{"formula": "TlCuSe2", "sg": "I-42d", "xc": "DFT (LDA)", "volume [Å³ per atom]": 24.2, "experiment": "volume 24.81 Å³/atom (diffraction)"}